DFT results

In the lab, Ba2In2O5 (Ima2) shows an optical gap of 2.94 eV (at an unstated temperature, by diffuse reflectance spectroscopy, on a polycrystal). According to TASK, Ba2In2O5 [Ima2] (+2% uniaxial strain along [010], other dimensions held) has a calculated E_gap of 2.23 eV.
According to r²SCAN+rVV10, CuPdSn2S6 [Cm, No. 8] has a formation energy of -0.40 eV atom⁻¹.
At the r²SCAN-L level, V5CoSi2 [P-4m2, No. 115] (remark: doubtful: it includes the strain energy of another functional's geometry) shows a formation energy of -0.45 eV atom⁻¹.
At the DFT-r2SCAN level, K2ZrTaO6 [Fm-3m, No. 225] ((001) biaxial strain, ε = +1.5%) shows a calculated E_gap of 0.00 eV.
According to DFT-r2SCAN, CaBiF6 [R-3, No. 148] (remark: doubtful: the average over energy may be far from the value at the Fermi level itself, and can even change the other way) has an electronic DOS in a window of about ±0.4 eV centered on the Fermi energy of 0.341 states/eV per atom.
According to DFT-PBEsol, MoNi9As2 [P4/mmm] (+2.4% biaxial strain in the (110) plane) has an electronic DOS in a window of about ±0.4 eV centered on the Fermi energy of 1.042 states/eV per atom, a strain energy of 12.76 meV/atom and an avg. in-plane stress (+ = tension) of 7.663 GPa.
At the DFT-PBEsol level, MgZnW2O8 [P2] shows a bulk modulus K of 152 GPa.
According to DFT-PBEsol, CoCuP [F-43m, No. 216] has a V/N of 12.0 Å³/atom.
According to OFR2, Eu2O2S [P-3m1, No. 164] has an electronic DOS in a window of about ±0.2 eV centered on the Fermi energy of 1.345 states/eV per atom, a spin polarisation of the electronic states near the Fermi level of 100 % and a largest local magnetic moment (spin contribution) of 5.887 μ_B.
According to PET-OMat-S (machine-learned potential), CaCo2Sn2 [I4/mmm, No. 139] has a V/N of 20.4 Å³/atom.
At the DFT-r2SCAN level, Cu3AsS3Se [Cm, No. 8] shows a unit-cell parameter a of 7.571 Å, a cell parameter along the b axis of 7.506 Å, a lattice parameter c of 6.504 Å, a ρ_calc of 4.846 g/cm3, an average nearest-neighbor distance ⟨dNN⟩ of 2.283 Å and a conventional unit-cell parameter β of 125.2 °.
According to DFT-PBEsol, a freestanding sheet of CdSnSeTe (in-plane εxx = εyy = -1%) (remark: doubtful) has an EA of 4.50 eV.
According to MS0, Ba2IrCuO6 [Fm-3m, No. 225] has an electronic DOS in a window of about ±0.2 eV centered on the Fermi energy of 1.298 states/eV per atom.
At the DFT-PBEsol level, MnCo3 [P4/mmm] shows a ρ_calc of 8.815 g/cm3 and an average nearest-neighbor distance ⟨dNN⟩ of 2.413 Å.
According to Stillinger-Weber (force field), HgZnS2 [R3m] (remark: without LO-TO splitting) has an ω_max(Γ) of 450 cm⁻¹.
According to DFT (LDA), Ca2B2SiO7 [P-421m, No. 113] (+2% uniaxial strain parallel to [100]) (remark: doubtful) has a directionally averaged hole effective mass (harmonic mean) of 6.088 m_e.